DFT results

We ran DD-RSH-CAM with spin-orbit coupling on Si2Se [Ama2] and found that its calculated band gap is 0.8 eV.
We ran HSE on NaMgSb [P4/nmm, No. 129] and found that its calculated band gap is 1.6 eV.
When ordered CdSe0.8S0.2 [P3m1, No. 156] is calculated with HSE, the calculated band gap is 1.5 eV.
We ran DD-RSH-CAM with spin-orbit coupling on sphalerite (zinc sulfide) and found that its calculated band gap is 4.0 eV. Measurements on it find a band gap of 3.68 eV (zincblende, 300 K).
We ran G0W0 with spin-orbit coupling on LaLu3S6 [P21/m, No. 11] and found that its calculated band gap is 2.2 eV.
When YMoN3 [Pna21, No. 33] is calculated with HSE, the calculated band gap is 2.1 eV.
When thorium oxytelluride [P4/nmm, No. 129] is calculated with HSE06+D3, the calculated band gap is 0.5 eV. In the lab, it shows an optical gap of 1.45 eV (at an unstated temperature, by optical absorption, on a single crystal).
We ran DD-r2SCANH on X2-scandium oxyorthosilicate and found that its calculated band gap is 7.8 eV.
We ran DD-RSH-CAM with spin-orbit coupling on Zn2AlO2N [Cmc21, No. 36] and found that its calculated band gap is 4.1 eV.
When PbSc2Te4 [I41/amd, No. 141] is calculated with HSE, the calculated band gap is 1.1 eV.
When TlSnSe3 [P-1, No. 2] is calculated with HSE, the calculated band gap is 1.3 eV.
We ran r²SCAN on Sc2Mo3O12 [Pbcn] and found that its calculated band gap is 4.0 eV.
When MgAl2SiN4 [Pmn21] is calculated with DD-RSH-CAM, the calculated band gap is 6.6 eV.
When Tb2O2Te [I4/mmm] is calculated with HSE (remark: 4f levels left out), the calculated band gap is 1.8 eV.
When LiZr3In4 [I4/mmm, No. 139] is calculated with GGA-PBEsol, the calculated band gap is 0.0 eV.
We ran G0W0 with spin-orbit coupling on YInS3 [P21/m, No. 11] and found that its calculated band gap is 3.5 eV.